{"formula": "In2GaSe3", "sg": "P-3m1", "xc": "PET-OMAD-S (machine-learned potential)", "G_VRH [GPa]": 19.76, "Hill-averaged Young's modulus [GPa]": 52.24, "elastic modulus C11 [GPa]": 78.03, "elastic modulus C12 [GPa]": 37.78, "elastic modulus C13 [GPa]": 36.82, "elastic modulus C33 [GPa]": 63.48}
{"formula": "monoclinic Ba₂Bi₂O₅", "sg": "P2₁/c, #14", "case": "under biaxial strain of +1.2% in the (001) plane", "xc": "r²SCAN", "computed bandgap [eV]": 2.24}
{"formula": "hexagonal TiS", "sg": "P6̄m2, #187", "case": "ε = +2% along [0001], all other strain components zero", "xc": "PBE", "remark": "doubtful", "DOS within ~0.2 eV of EF [states/eV per atom]": 0.197}
{"formula": "trigonal ZrO₂", "sg": "P3₁21, #152", "xc": "PBEsol", "remark": "doubtful: it includes the strain energy of another functional's geometry", "heat of formation [eV/atom]": -3.15, "experiment": "ZrO2 (monoclinic, P21/c): formation enthalpy = -1080 kJ/mol (298 K)"}
{"formula": "monoclinic ordered Hf₀.₁₂₅Ti₀.₈₇₅Si", "sg": "Cm, #8", "case": "uniaxial strain ε = -2.4% along [010]", "xc": "PBE", "DOS within ~0.4 eV of EF [states/eV per atom]": 0.410}
{"formula": "tetragonal Ge₃HfTi₂O₉", "sg": "P4mm, #99", "xc": "LDA", "remark": "doubtful: it includes the strain energy of another functional's geometry", "heat of formation [eV/atom]": -2.54}
{"formula": "tetragonal ordered Hf₀.₂₅Zr₀.₅Ti₀.₂₅Se₂", "sg": "P4̄m2, #115", "xc": "PBE", "minimum optical phonon frequency ω_min at the Γ point (imaginary modes negative) [1/cm]": -129.4}
{"formula": "tetragonal ordered Ba₀.₅Sr₀.₅Hf₀.₅Zr₀.₅O₃", "sg": "P4/nmm, #129", "xc": "PBE", "remark": "doubtful: it includes the strain energy of another functional's geometry", "heat of formation [eV/atom]": -3.32}
{"formula": "trigonal ordered In₀.₇₅Sc₀.₂₅N", "sg": "P3m1, #156", "xc": "LAK", "harmonic average of the effective mass of holes over crystal directions [m₀]": 0.424}
{"formula": "In2PAs", "sg": "Cm", "xc": "PBE", "mean atomic volume [Å³ per atom]": 28.0}
{"formula": "Ru2GaP", "sg": "P21", "case": "-2% uniaxial strain along [001]", "xc": "r2SCANh", "remark": "doubtful: the step to a band edge, which was taken from another method's bands, may not hold here", "computed minimum direct band gap [eV]": 0.607}
{"formula": "tetragonal Hf₄Ni₃P₈", "sg": "P4̄m2, #115", "xc": "PBE", "mean atomic volume [Å³ per atom]": 14.9}
{"formula": "orthorhombic Ba₂LaCu₃O₇", "case": "under biaxial strain of +2% in the (001) plane", "xc": "PET-MAD-S 1.6 (machine-learned potential)", "strain-induced change in total energy [meV atom⁻¹]": 8.766, "mean biaxial stress (tension positive) [GPa]": 4.984}
{"formula": "In2GaAlO6", "sg": "P-6m2", "xc": "HSEsol", "computed minimum direct band gap [eV]": 3.747}
{"formula": "CoAg3", "sg": "Cmmm", "xc": "PBEsol", "magnetic moment [μB per atom]": 0.42}
{"formula": "Sb2SSe2", "sg": "P3m1", "case": "at 3 GPa", "xc": "PBE+D3(BJ)", "a [angstrom]": 3.900, "cell parameter along the c axis [angstrom]": 9.273, "crystal density [g/cm³]": 5.893, "average nearest-neighbor distance [angstrom]": 2.750}
{"formula": "hexagonal IrCuAl₂", "sg": "P6₃mc, #186", "case": "uniaxial strain ε = +2.4% along [11̄00]", "xc": "PBEsol", "mean atomic volume [Å³ per atom]": 14.6}
{"formula": "HfS₂", "case": "nanosheet", "xc": "PBEsol", "minimum optical phonon frequency ω_min at the Γ point (imaginary modes negative) [1/cm]": 155.9}
{"formula": "rhombohedral ordered Na₀.₅Li₀.₅NbO₃", "sg": "R3, #146", "case": "strained +1.5% in shear between [0001] and [112̄0]", "xc": "PBE", "CBM effective mass [m₀]": 1.19}
{"formula": "monoclinic ordered W₀.₅Mo₀.₅S₀.₂₅Se₁.₇₅", "sg": "Cm, #8", "case": "(100) biaxial strain, ε∥ = +1.5%, ε⊥ = 0", "xc": "PBE+D3(BJ)", "remark": "doubtful", "CBM effective mass [m₀]": 0.55}
{"formula": "cubic perovskite RbCdCl₃", "xc": "PBEsol+D3", "mean atomic volume [Å³ per atom]": 27.3, "experiment": "RbCdCl3 (Pnma): volume = 26.90 Å³/atom (diffraction)"}
{"formula": "VMoN2", "sg": "P63/mmc", "case": "+0.8% biaxial strain in the (0001) plane", "xc": "LAK", "DOS within ~0.2 eV of EF [states/eV per atom]": 0.284}
{"formula": "tetragonal LiSr₂ReO₆", "sg": "P4/mmm, #123", "case": "P4/mmm ordered phase, 67% dissimilar pairs", "xc": "PBEsol", "energy relative to the Fm3̄m ordering [meV atom⁻¹]": 197.4}
{"formula": "monoclinic TmSc₂CoGe₃", "sg": "C2/m, #12", "xc": "PBE", "a [angstrom]": 10.26, "unit-cell edge length b [angstrom]": 4.066, "cell parameter along the c axis [angstrom]": 13.17, "lattice angle β of the conventional cell [°]": 109.4}
{"formula": "zinc blende Si₀.₅Ge₀.₅", "case": "(001) biaxial strain, ε∥ = -2.25%, ε⊥ = 0", "xc": "PBEsol", "average nearest-neighbor distance [angstrom]": 2.370, "distance from germanium to the closest atom in its first coordination shell [angstrom]": 2.370, "maximum first-shell bond length around germanium [angstrom]": 2.370}
{"formula": "rhombohedral ordered AlSe₀.₅S₀.₅", "sg": "R3m, #160", "xc": "PET-OMat-S+D3(BJ) (machine-learned potential)", "elastic modulus C44 [GPa]": 9.49, "Poisson's ratio νH in the Hill approximation": 0.248}
{"formula": "monoclinic ordered CdS₀.₈Se₀.₂", "sg": "Cm, #8", "case": "(010) biaxial strain, ε∥ = +3%, ε⊥ = 0", "xc": "PBE0@PBE", "computed minimum direct band gap [eV]": 2.193}
{"formula": "Ba3La2S6", "sg": "I4/mmm", "xc": "PET-OMAD-S (machine-learned potential)", "mean atomic volume [Å³ per atom]": 32.3}
{"formula": "trigonal ordered In₀.₂₅Ga₀.₇₅Se", "sg": "P3m1, #156", "case": "(0001) biaxial strain, ε∥ = -1.5%, ε⊥ = 0", "xc": "HSE06@PBE", "computed minimum direct band gap [eV]": 1.533}
{"formula": "rhombohedral H₃Cu₂O₃Br", "sg": "R3̄m, #166", "xc": "r²SCAN", "heat of formation [eV/atom]": -0.82, "experiment": "CuBr2(Cu(OH)2)3 (phase not stated): formation enthalpy = -378.1 kcal/mol (single crystal, 298 K)"}
{"formula": "In3GaO6", "sg": "R-3", "case": "R-3 order with 12% unlike pairs", "xc": "SevenNet-0+D3(BJ) (machine-learned potential)", "heat of formation [eV/atom]": -1.72}
{"formula": "Co2PdSi6", "sg": "P-3m1", "xc": "PET-OMat-S (machine-learned potential)", "bulk modulus [GPa]": 140}